{"compound": "B6NP5", "space_group": "Pmm2", "system": "under biaxial strain of -3% in the (001) plane", "method": "DD-RSH-CAM", "computed bandgap [eV]": 1.44}
{"compound": "TaPtCu2", "space_group": "Pmmn", "method": "DFT (LDA)", "computed bandgap [eV]": 0.00}
{"compound": "C26H10F2N4S2", "space_group": "P-1", "system": "at 1 GPa", "method": "HSE06+D3", "computed bandgap [eV]": 0.91}
{"compound": "Ru3PtAl4", "space_group": "R-3m", "system": "under biaxial strain of -0.75% in the (0001) plane", "method": "DFT-PBEsol", "computed bandgap [eV]": 0.00}
{"compound": "Sr3Pt", "space_group": "P6_322", "method": "r2SCAN+rVV10", "computed bandgap [eV]": 0.00}
{"compound": "HfSn2S5Se", "space_group": "Cm", "system": "at 1 GPa", "method": "DFT-HSE06", "computed bandgap [eV]": 1.36}
{"compound": "MnTiF6", "space_group": "Fm-3m", "system": "under biaxial strain of -1% in the (111) plane", "method": "optB88-vdW", "computed bandgap [eV]": 1.18}
{"compound": "AlInPSb", "space_group": "Pm", "method": "PBE0", "computed bandgap [eV]": 1.55}
{"compound": "Fe2Co5Ni3", "space_group": "P3m1", "system": "on the lattice of Ru2Co5Ni3", "method": "DFT-PBEsol", "computed bandgap [eV]": 0.00}
{"compound": "VNbCo6", "space_group": "P-6m2", "system": "lattice fixed to that of VCrCo6", "method": "DFT-HSE06", "computed bandgap [eV]": 0.00}
{"compound": "Ti5Pt4NiGe5", "space_group": "R3m", "method": "DFT-PBEsol", "computed bandgap [eV]": 0.83}
{"compound": "Cs2KVBr6", "space_group": "Fm-3m", "system": "FM", "method": "mTASK", "computed bandgap [eV]": 0.00}
{"compound": "MgGa2SnO6", "space_group": "R3", "method": "r2SCAN0", "computed bandgap [eV]": 5.45}
{"compound": "GaAl7P2As6", "space_group": "Pm", "system": "under biaxial strain of -2% in the (100) plane", "method": "DFT-HSE06", "computed bandgap [eV]": 1.91}
{"compound": "WC-type ZrTe", "system": "uniaxially strained by -1.2% along [11-20]", "method": "DFT-r2SCAN", "computed bandgap [eV]": 0.00}
{"compound": "orthorhombic antiperovskite Sr3SiO", "system": "shear strain of +0.75% between the [100] and [010] directions", "method": "mBEEF", "computed bandgap [eV]": 0.82, "measured": "unstrained Sr3SiO (Pnma): band gap 0.84 eV (powder, diffuse reflectance)"}
{"compound": "tetragonal YC2", "system": "shear strain of +3.6% between the [100] and [001] directions", "method": "MN15-L", "computed bandgap [eV]": 0.00, "measured": "unstrained YC2 (CaC2 type (C11a), body-centred tetragonal, I4/mmm): band gap 0 eV (a metal, no gap)"}
{"compound": "MnFePt4Ga2", "space_group": "P4/mmm", "method": "DFT-HSE06", "computed bandgap [eV]": 0.00}
{"compound": "Al2Te3", "space_group": "Imm2", "method": "PBE0", "computed bandgap [eV]": 2.47, "measured": "Al2Te3 (phase not stated): band gap 2.5 eV"}
{"compound": "BrI", "space_group": "Cmcm", "system": "initial space group Cmc21", "method": "HSE06+D3(BJ)", "computed bandgap [eV]": 1.73}
{"compound": "PtNi2Ge4", "space_group": "R-3m", "method": "DFT-HSE06", "computed bandgap [eV]": 0.00}
{"compound": "BaHSeI", "space_group": "P6_3mc", "method": "DFT-PBEsol", "computed bandgap [eV]": 3.11}
{"compound": "TiIrCo4", "space_group": "F-43m", "method": "vdW-DF", "computed bandgap [eV]": 0.00}
{"compound": "C10H8N2Te2", "space_group": "P2_1/c", "method": "HSE06+D3(BJ)", "computed bandgap [eV]": 3.20}